[BEEF-vdW] Os (#194): volume per atom = 14.3 Å3/atom [measured: volume 13.98 Å³/atom (diffraction)]